DFT results

Q: What does DFT-PBE give for N substituting for O (NO) (next to 1 W) in ordered W$_{0.5}$Mo$_{0.5}$O$_{3}$ (space group P4mm) (8.33% N-doped)?
A: The unit cell dimension a is 5.350 Å, the c is 4.050 Å, the mean distance between the dopant and the closest atom is 1.812 Å and the change in average atomic volume is 0.282 %.

Task: estimate the DFT-PBE result for Zr$_{3}$CN$_{2}$(010) surface (space group Immm) (6.9-Å-thick slab).
Answer: work function Φ 2.60 eV

Q: What does DFT-r2SCAN give for Nb substituting for Cr (NbCr) in C40 chromium disilicide (1-in-9 replacement)?
A: The unit cell dimension a is 4.428 Å, the c is 6.340 Å, the doped-site bond distance d$_{avg}$, averaged over the 10 nearest neighbours is 2.574 Å and the change in average atomic volume is 3.150 %.

Task: estimate the DFT-r2SCAN result for TiSnSe(11-20) surface (space group P3m1) (5.0-Å-thick slab) (remark: doubtful).
Answer: work function Φ 4.00 eV

Q: What does PBE+D3(BJ) give for FeB-type lanthanum monosilicide(010) surface (4.0-Å-thick slab)?
A: The E$_{vac}$ − E$_{VBM}$ is 2.60 eV.

When SnO2 (rutile, P42/mnm) is measured, the ionisation energy is 8.5 eV.
Task: estimate the DFT-r2SCAN result for the (100) surface of SnO2 (space group P42/nmc) (10.8 Å film).
Answer: E$_{vac}$ − E$_{VBM}$ 6.97 eV

Q: What does PET-OMat-S (machine-learned potential) give for Pd$_{4}$Se(001) surface (space group P-42$_{1}$c) (5.6-Å-thick slab)?
A: The surface energy is 0.90 J m⁻².

Q: What does rSCAN give for the (001) surface of InCl (space group Cmcm) (11.2 Å film)?
A: The E$_{vac}$ − E$_{VBM}$ is 5.27 eV.

Task: estimate the DFT-PBE result for ordered RuGe$_{0.5}$Si$_{0.5}$(100) surface (space group P2$_{1}$) (14.4-Å-thick slab).
Answer: surface energy 1.76 J m⁻²

Task: estimate the DFT-PBEsol result for Ga$_{2}$NAs(11-20) surface (space group R3m) (7.1-Å-thick slab).
Answer: surface energy 0.27 J m⁻²

Task: estimate the DFT-PBEsol result for RuCo(11-20) surface (space group R-3m) (6.5-Å-thick slab) (remark: not the ground state).
Answer: average distance from each atom to its closest neighbor 2.450 Å, height difference between the highest and lowest nuclei in the film 4.981 Å and smallest interatomic separation 2.398 Å

Q: What does DFT-PBE give for a neutral In vacancy (VIn) in ordered InAs$_{0.5}$Sb$_{0.5}$ (space group R-3m) (28-atom supercell, referenced to the pure elements)?
A: The formation energy E$_{f}$ is 0.50 eV.

Q: What does DFT-PBEsol give for fluorite-type AuGa$_{2}$?
A: The density of states N(E) averaged over approximately E$_{F}$ ± 0.2 eV is 0.327 states/eV per atom and the ⟨v$_{F}$⟩ is 11.24 10⁵ m/s.

Task: estimate the r2SCAN+rVV10 result for a (001) film of Fe3Ni2 (about 13 Å thick ({100} on the underlying tetragonal axes), with Co for the outermost Ni).
Answer: net magnetic moment μ 2.15 Bohr magnetons per atom

Q: What does DFT-r2SCAN give for neutral antisite Ti on the Ta sublattice (TiTa) in TiNb$_{2}$TaC$_{4}$ (space group P2/m) (32-site supercell)?
A: The mean outward relaxation of the nearest neighbours around the defect is -0.010 Å and the maximum host-atom displacement is 0.021 Å.

Task: estimate the DFT (LDA) result for substitutional Pt (PtPd) in fcc palladium (1-in-27 replacement) (remark: doubtful).
Answer: density of states N(E) averaged over approximately E$_{F}$ ± 0.4 eV 1.574 states/eV per atom

Task: estimate the DFT-HSE06 result for Li$_{2}$La$_{2}$Ge$_{3}$ (space group Cmcm).
Answer: computed band gap 0.00 eV

Task: estimate the DFT-PBEsol result for neutral antisite Pt on the Ni sublattice (PtNi) in MoPtNi (space group Imm2) (27-site supercell).
Answer: mean outward relaxation of the nearest neighbours around the defect 0.028 Å and maximum host-atom displacement 0.047 Å

Q: What does DFT-PBEsol give for the (100) surface of GeSiO4 (space group Pmn21) (4.2 Å film)?
A: The computed band gap is 0.36 eV.

Q: What does DFT-r2SCAN give for LaYAl$_{6}$ (space group P-6m2)?
A: The density of states N(E) averaged over approximately E$_{F}$ ± 0.4 eV is 0.310 states/eV per atom.

When bulk As2Te3 (C2/m) is measured, the band gap is 1.0 eV (298 K).
Task: estimate the r2SCAN+D3(BJ) result for an atomically thin sheet of alpha-arsenic(III) telluride (space group C2/m) (2L).
Answer: computed minimum direct band gap 0.741 eV

Q: What does PET-OMAD-S (machine-learned potential) give for the (111) face of purple plague (AuAl$_{2}$) (3.5-Å-thick slab)?
A: The surface energy is 0.95 J m⁻².

Task: estimate the MEAM (force field) result for CoNi$_{4}$Al$_{5}$ (space group P4/mmm).
Answer: atomic volume 11.9 Å^3/atom

In experiments on Ta2O5 (phase not stated), the electron affinity is 3.3 eV.
Task: estimate the DFT-PBEsol result for the (010) face of tantalum(V) oxide (Ta$_{2}$O$_{5}$) (space group Cmmm) (13.0-Å-thick slab).
Answer: electron affinity χ 4.72 eV